Simulation summary

Compound	Symmetry	Theory	Remark	Highest-frequency Γ mode without LO–TO splitting [cm-1]	measured
Ca3Ag(CO3)4	C2, monoclinic	r2SCAN	has imaginary modes; without LO-TO splitting	1488	-
pyrite-type MgF2	-	r2SCAN	without LO-TO splitting	466	MgF2 (rutile, P42/mnm): highest zone-centre phonon 511.2 cm⁻¹ (single crystal, 300 K, Raman spectroscopy)
fluorite CdF2	-	r2SCAN	without LO-TO splitting	313	highest zone-centre phonon 315 cm⁻¹ (300 K, Raman scattering)
strontium hafnium titanium oxide Sr3HfTi2O9	P-3m1, trigonal	r2SCAN	without LO-TO splitting	861	-
Cu2BS3	Cc, monoclinic	r2SCAN	without LO-TO splitting	663	-
manganese tantalum oxide Mn2Ta2O7	C2/m, monoclinic	r2SCAN+U	without LO-TO splitting	926	-
strontium palladium silicide SrPd2Si2	I4/mmm, tetragonal	r2SCAN	without LO-TO splitting	293	-
LaMg2Pd intermetallic	Cmcm, orthorhombic	r2SCAN	without LO-TO splitting	246	-
Ba3NbAs3O	Pnma	r2SCAN+rVV10	without LO-TO splitting	658	-
magnesium iridium oxide MgIrO4	Pnc2, orthorhombic	r2SCAN	without LO-TO splitting	743	-
Li9NS3	Pm-3m, cubic	r2SCAN	without LO-TO splitting	592	-
ZnMnF6	P-31c	r2SCAN+U	without LO-TO splitting	714	-
Bi2MnTe4	R-3m	r2SCAN+rVV10	without LO-TO splitting	157	-
calcium palladium fluoride CaPd2F8	C2/m, monoclinic	r2SCAN	has imaginary modes; without LO-TO splitting	606	-
FeGeOS	Pca2_1, orthorhombic	r2SCAN	without LO-TO splitting	593	-
lanthanum hafnium fluoride LaHfF7	P2_1, monoclinic	r2SCAN	without LO-TO splitting	632	-
strontium gallium aluminum telluride SrGaAlTe4	P4/nbm, tetragonal	r2SCAN+rVV10	without LO-TO splitting	332	-
Sr2ScAlO5	Ima2	r2SCAN	without LO-TO splitting	811	-
lanthanum bismuth vanadium oxide LaBiV2O8	I-4m2, tetragonal	r2SCAN	without LO-TO splitting	889	-
potassium praseodymium oxide KPrO2	R-3m, rhombohedral	r2SCAN	without LO-TO splitting	441	-
thallium indium sulfide TlIn5S6	P2_1/m, monoclinic	r2SCAN+rVV10	without LO-TO splitting	330	-
RbCd(CO3)F	P-6c2, hexagonal	r2SCAN	without LO-TO splitting	1436	RbCd(CO3)F (P-6m2): highest zone-centre phonon 1442 cm⁻¹ (powder, FTIR absorption in KBr)
Ag2CuP2O7	C2/c	r2SCAN	without LO-TO splitting	1157	-
Ag2TeO3	C2/m	r2SCAN+rVV10	has imaginary modes; without LO-TO splitting	730	-
AgGaTeSe	I2_12_12_1, orthorhombic	r2SCAN+rVV10	without LO-TO splitting	230	-
MgScCrS4	Imma	r2SCAN	without LO-TO splitting	383	-
lithium chromium tungsten oxide LiCrW2O8	C2/c, monoclinic	r2SCAN+U	without LO-TO splitting	920	-
alpha-SnS	-	r2SCAN+rVV10	without LO-TO splitting	285	-
SrZrSi2O7	P2_1/c, monoclinic	r2SCAN	without LO-TO splitting	1106	-
cesium iron fluoride CsFeF4	P4/nmm, tetragonal	r2SCAN+U	has imaginary modes; without LO-TO splitting	588	-
SnGeMoO6	P4_2nm, tetragonal	r2SCAN	without LO-TO splitting	780	-
scandium zirconium oxide Sc2Zr5O13	R3, rhombohedral	r2SCAN	without LO-TO splitting	753	-